Calculated properties

When Na3Fe2ZnF9 [P4/mmm] is calculated with DFT (r2SCAN), the max. atomic spin moment m<sub>s</sub> is 3.700 Bohr magnetons.
We ran DFT-PBE on orthorhombic MnNbO<sub>4</sub> [Cmmm, no. 65] (remark: not the ground state) and found that its max. atomic spin moment m<sub>s</sub> is 3.151 Bohr magnetons.
When cubic Cs<sub>2</sub>RbCoO<sub>3</sub> [P2<sub>1</sub>3, no. 198] is calculated with DFT (r2SCAN), the max. atomic spin moment m<sub>s</sub> is 2.800 Bohr magnetons.
When orthorhombic Nb<sub>4</sub>V<sub>2</sub>Ge<sub>5</sub> [Ibam, no. 72] is calculated with DFT-PBE, the max. atomic spin moment m<sub>s</sub> is 0.000 Bohr magnetons.
When monoclinic MnGeS<sub>2</sub> [C2/m, no. 12] (-0.5% biaxial strain parallel to (001)) is calculated with DFT (r2SCAN), the max. atomic spin moment m<sub>s</sub> is 4.357 Bohr magnetons.
When monoclinic MnHgSe<sub>2</sub> [Cm, no. 8] (uniaxial [001] strain of +3%) is calculated with PBE0, the max. atomic spin moment m<sub>s</sub> is 4.395 Bohr magnetons.
We ran DFT-PBEsol on tetragonal La<sub>2</sub>RuAlO<sub>6</sub> [P4/mmm, no. 123] (remark: doubtful) and found that its max. atomic spin moment m<sub>s</sub> is 0.206 Bohr magnetons.
When orthorhombic Mg<sub>2</sub>CrPO<sub>6</sub> [Cmcm, no. 63] is calculated with PBE+U, the max. atomic spin moment m<sub>s</sub> is 2.910 Bohr magnetons.
We ran DFT (r2SCAN) on Ca2Cu2CrO5 [Cmmm] and found that its max. atomic spin moment m<sub>s</sub> is 3.360 Bohr magnetons.
We ran PBE+U on monoclinic Rb<sub>3</sub>FeO<sub>3</sub> [C2/m, no. 12] and found that its max. atomic spin moment m<sub>s</sub> is 4.130 Bohr magnetons.
Measurements on unstrained BiFeO3 (rhombohedrally distorted perovskite, R3c) find an ordered moment of 4.11 μB (single crystal, for Fe). When alpha-BFO (+1.5% biaxial strain parallel to (0001)) is calculated with DFT-PBEsol, the max. atomic spin moment m<sub>s</sub> is 3.631 Bohr magnetons, the strain energy per atom is 4.821 meV per atom and the average in-plane stress (σ<sub>xx</sub> + σ<sub>yy</sub>)/2 (tensile > 0) is 4.463 GPa.
We ran DFT (r2SCAN) on monoclinic Ti<sub>3</sub>VO<sub>8</sub> [C2/m, no. 12] and found that its max. atomic spin moment m<sub>s</sub> is 0.931 Bohr magnetons.
When tetragonal SrCeNiO<sub>4</sub> [I4mm, no. 107] is calculated with revTPSS, the max. atomic spin moment m<sub>s</sub> is 1.198 Bohr magnetons.
We ran DFT-PBE on trigonal Ba<sub>3</sub>SrMn<sub>4</sub>O<sub>12</sub> [P-3m1, no. 164] (remark: not the ground state) and found that its max. atomic spin moment m<sub>s</sub> is 2.682 Bohr magnetons.
We ran DFT-PBE on tetragonal Nb<sub>5</sub>Ni<sub>4</sub>P<sub>4</sub> [I4/m, no. 87] and found that its max. atomic spin moment m<sub>s</sub> is 0.000 Bohr magnetons.
We ran DFT (LDA) on a sheet of AgCrP2Se6 (+2.4% uniaxial strain in its plane, at right angles to a shortest lattice vector) and found that its max. atomic spin moment m<sub>s</sub> is 3.192 Bohr magnetons.